MoSe2, tantalum on the molybdenum site in a sheet, under +0.5% of biaxial strain in its plane, 1 in 12
functional: GGA-PBEsol
WF: 5.4 eV

monoclinic Ru2Rh (space group C2/c), (001) facet, 8.5 Å film
functional: GGA-PBEsol
electronic DOS in a window of about ±0.2 eV centered on the Fermi energy: 1.215 states/eV per atom

tetragonal LaNi2B2C (space group I4/mmm), neutral antisite nickel on the boron sublattice, 30-atom cell
functional: GGA-PBE
electronic DOS in a window of about ±0.4 eV centered on the Fermi energy: 0.398 states/eV per atom

HgZnSeTe (space group P3m1), (11-20) surface, 6.5 Å film
functional: GGA-PBEsol
EA: 4.1 eV

TaNbRu2 (space group P4/mmm), (110) surface, 6.5 Å film
functional: GGA-PBE
γ_surf: 2.4 J m⁻²

monoclinic HfZrS3Se (space group Pm), chlorine on the sulfur site (site 3 of 3), 1 in 12
functional: GGA-PBE
remark: doubtful: it includes the strain energy of another functional's geometry
substitutional energy: -0.2 eV

rock-salt CsCl (space group Fm-3m), (001) surface, 7.1 Å film
functional: GGA-PBE
EA: 1.1 eV

monoclinic MoTe2 (space group P2_1/m)
functional: PBE+D3(BJ)
average volume per atom: 24 Å³/atom
lab value: MoTe2 (P63/mmc): volume 24.96 Å³/atom (diffraction)

orthorhombic SbSeI (space group Pnma), tellurium on the iodine site, 1 in 8
functional: PBE+D3(BJ)
cell parameter a: 8.611 Å
b-axis length: 4.108 Å
lattice parameter c: 10.33 Å
average distance from the dopant site to its 2 nearest neighbors: 3.020 Å
change in cell volume per atom: -0.955 %

HfGeO4 (space group Cmmm), neutral Li interstitial, 24-atom cell
functional: GGA-PBE
displacement d_max of the most displaced host atom: 0.175 Å

monoclinic ordered Ge1.5Si1.5N4 (space group Pm), aluminum on the silicon site (site 2 of 3), 1 in 6
functional: revPBE+D3
remark: doubtful: the moment doesn't fit the electron count, so bands are partly filled on this k-mesh
M_tot per cell: 0.697 μB
largest atomic spin magnetic moment: 0.071 μB

β-GaS, atomically thin sheet, 3 layers
functional: PBE+D3(BJ)
cleavage energy Ecl: 0.3 J m⁻²

AlInO3 (space group R32)
functional: GGA-PBEsol
average volume per atom: 11 Å³/atom

MnP-type WP (space group Pnma), (001) facet, 12.5 Å film
functional: GGA-PBEsol
electronic DOS in a window of about ±0.2 eV centered on the Fermi energy: 0.533 states/eV per atom

GaAl3N4 (space group Pm), C substituting for N (site 2 of 4), 1 in 16
functional: r²SCAN
cell parameter a: 5.039 Å
b-axis length: 3.143 Å
lattice parameter c: 5.433 Å
average distance from the dopant site to its 4 nearest neighbors: 1.965 Å
change in cell volume per atom: 1.022 %

rock-salt RbH (space group Fm-3m), (110) surface, 8.4 Å film
functional: GGA-PBEsol
γ_surf: 0.3 J m⁻²